Calculated properties

Q: What does HSE06 give for tetragonal Sc2MnFeAu8 (I4/mmm, tetragonal)?
A: The magnetic moment per atom is 0.67 μB/atom.

Q: What does PBEsol give for FeCo2AlC (P4/mmm) (-1% biaxial strain in the (100) plane)?
A: The magnetic moment per atom is 0.18 μB/atom.

Task: estimate the r²SCAN+rVV10 result for monoclinic OsHCl6 (C2/m, monoclinic) (at 2 GPa).
Answer: magnetic moment per atom 0.00 μB/atom

Task: estimate the r2SCAN result for cubic Sm2Rh6BC (Fm-3m, cubic) (remark: doubtful: the cell isn't fully relaxed).
Answer: magnetic moment per atom 0.95 μB/atom

Task: estimate the r²SCAN+rVV10 result for Hf2VSSe5 (P3m1).
Answer: magnetic moment per atom 0.12 μB/atom

Task: estimate the HSE06 result for tetragonal AgNi2AlO4 (I-42m, tetragonal).
Answer: magnetic moment per atom 0.50 μB/atom

Q: What does r2SCAN give for orthorhombic Mn4CN (Fdd2, orthorhombic)?
A: The magnetic moment per atom is 1.75 μB/atom.

Task: estimate the PBEsol+D3(BJ) result for Cs2KCuF6 double perovskite (-2.4% biaxial strain in the (111) plane, other dimensions held).
Answer: magnetic moment per atom 0.20 μB/atom

Q: What does LDA give for L12 Ni3In?
A: The magnetic moment per atom is 0.16 μB/atom.

Task: estimate the r2SCAN result for Mn2Fe4AlSn5 (Immm).
Answer: magnetic moment per atom 1.18 μB/atom

Q: What does PBEsol+SOC give for Fe7Ga (I4/mmm) (-1.5% biaxial strain in the (110) plane)?
A: The magnetic moment per atom is 2.03 μB/atom.

Q: What does PBEsol give for trigonal Fe2Co3Sn (P-3m1, trigonal)?
A: The magnetic moment per atom is 1.67 μB/atom.

Task: estimate the HSE06 result for tetragonal MoIrNiZn (I-4m2, tetragonal) (on the lattice of TaIrNiZn).
Answer: magnetic moment per atom 0.24 μB/atom

Q: What does r2SCAN give for orthorhombic Zr5Cr (Cmmm, orthorhombic)?
A: The magnetic moment per atom is 0.29 μB/atom.

Q: What does optB88-vdW give for monoclinic MoTeS4 (P2/m, monoclinic)?
A: The magnetic moment per atom is 0.33 μB/atom.

Task: estimate the HISS result for tetragonal ZrMoSi6 (P4/mmm, tetragonal).
Answer: magnetic moment per atom 0.09 μB/atom

Measurements on FePt (P4/mmm) find a net moment of 1.7 μB/atom.
Task: estimate the HSE06 result for L10 iron platinum.
Answer: magnetic moment per atom 1.88 μB/atom

In the lab, unstrained YCo4Ga (alloy, P6/mmm) shows a saturation moment per atom of 0.7167 μB (4 K, magnetisation to 9 T).
Task: estimate the rMS-RPBEl result for cubic YCo4Ga (F-43m, cubic) (-2% uniaxial strain along [001]).
Answer: magnetic moment per atom 0.77 μB/atom

Q: What does HSE12 give for tetragonal Co3GeAl2 (P4/mmm, tetragonal)?
A: The magnetic moment per atom is 0.42 μB/atom.

Q: What does PBEsol+SOC give for MnAu5 (P-62m) (at 3 GPa)?
A: The magnetic moment per atom is 0.71 μB/atom.

Task: estimate the r2SCAN result for rhombohedral CdCrF6 (R-3, rhombohedral).
Answer: magnetic moment per atom 0.25 μB/atom

Q: What does PBEsol+SOC give for PbMnF6 (R-3m)?
A: The magnetic moment per atom is 0.37 μB/atom.

Task: estimate the HSE06 result for tetragonal Ba2CaRuO6 (I4/m, tetragonal) (remark: not the ground state).
Answer: magnetic moment per atom 0.20 μB/atom

Task: estimate the r²SCAN+SOC result for Ba2VSbO6 (Fm-3m).
Answer: magnetic moment per atom 0.20 μB/atom

Task: estimate the PBEsol result for Nb3VAu4Al4 (C2/m).
Answer: magnetic moment per atom 0.14 μB/atom

Q: What does PBEsol give for orthorhombic Eu2Pd3 (Immm, orthorhombic)?
A: The magnetic moment per atom is 2.76 μB/atom.

As measured, La2MnNiO6 (P21/c) has a net moment of 0.495 μB/atom (roughly, at 5 K, from the saturation magnetisation, on a polycrystal).
Task: estimate the HSE06 result for rhombohedral La2MnNiO6 (R-3).
Answer: magnetic moment per atom 0.50 μB/atom

Task: estimate the BEEF-vdW result for tetragonal Co2NiAl (P4/mmm, tetragonal) (at 6 GPa).
Answer: magnetic moment per atom 0.71 μB/atom

Task: estimate the PBEsol+SOC result for monoclinic Au4MnCu (P2/m, monoclinic).
Answer: magnetic moment per atom 0.70 μB/atom

Task: estimate the HISS result for orthorhombic Fe2Pt (Cmmm, orthorhombic) (remark: doubtful: it relaxed to a cell whose proportions differ from the given one's by over 8%).
Answer: magnetic moment per atom 2.28 μB/atom

Task: estimate the HSE03 result for tetragonal Pb2VO4 (I4/mmm, tetragonal) (on the lattice of Ba2VO4).
Answer: magnetic moment per atom 0.14 μB/atom

Task: estimate the LDA+SOC result for tetragonal FeCo2PdN (P4/mmm, tetragonal) (+3.38% shear strain between [110] and [001]).
Answer: magnetic moment per atom 1.16 μB/atom